- Ge3P4 (space group Fd-3m): PET-OMat-S (machine-learned potential) formation energy 0.2 eV per atom
- F6LaRh (space group R-3): SevenNet-0 (machine-learned potential) bulk modulus 14 GPa
- RbLuTe2 (space group P63/mmc): r2SCAN electron effective mass 0.47 electron masses
- ordered Cs0.5K0.5MgSb0.25As0.75 (space group I4mm), +1.5% (001) biaxial strain: r2SCAN energy relative to the unstrained cell 2.251 meV/atom, mean in-plane stress, positive in tension 0.764 GPa
- ordered Mg0.5Cd0.25Zn0.25Te (space group P-4m2), +2% (110) biaxial strain: PBEsol volume 33 Å³ per atom
- ordered Cd0.8Zn0.2Se0.2Te0.8 (space group I-4m2): PET-MAD-S 1.6 (machine-learned potential) formation energy -0.6 eV per atom
- In3Na3S4Se2 (space group C2/m): PET-OMAD-S (machine-learned potential) transverse speed of sound in a polycrystal 2.316 km/s, elastic Debye temperature 274.2 K
- AlCu2Ni (space group P4/mmm), in the TiCu2Al lattice: LAK density of states within about 0.2 eV of the Fermi level 0.481 states/eV per atom, mean Fermi velocity 5.355 10⁵ m/s, largest spin moment on one atom 0.000 μB
- As2MgO6 (space group P-31m), uniaxially strained by -1.6% along [11-20]: DD-r2SCANH calculated smallest direct gap 7.421 eV
- BiCl2LaO2 (space group P4mm): r2SCAN lowest optical phonon at the zone centre (negative if imaginary) 65.04 cm⁻¹, mean lattice thermal conductivity at 300 K 2.858 W/(m K), lattice thermal conductivity across the c axis at 300 K 3.718 W/(m K), lattice thermal conductivity along the c axis at 300 K 1.138 W/(m K), mean lattice thermal conductivity at 300 K with a single isotope of each element 2.882 W/(m K)
- SrSeS (space group Cmcm): r2SCAN+D3(BJ) volume 27 Å³ per atom
- KSe2Y (space group P-3m1): optB88-vdW volume 29 Å³ per atom
- BaLaAu2Zn2 (space group P-3m1): HSE06 bulk modulus 50 GPa
- LuSnTi (space group P4/nmm): MACE-MPA-0 (machine-learned potential) volume 23 Å³ per atom
- GaIn2N3 (space group P-3m1): r2SCAN (remark: without LO-TO splitting) highest zone-center phonon 585 cm⁻¹
- L12 FeNi3 (space group Pm-3m): r2SCAN density of states within about 0.4 eV of the Fermi level 0.610 states/eV per atom, spin polarisation near the Fermi level -57.17 %, largest spin moment on one atom 3.210 μB; vs expt.: ordered moment = 2.97 μB (for Fe, neutron diffraction)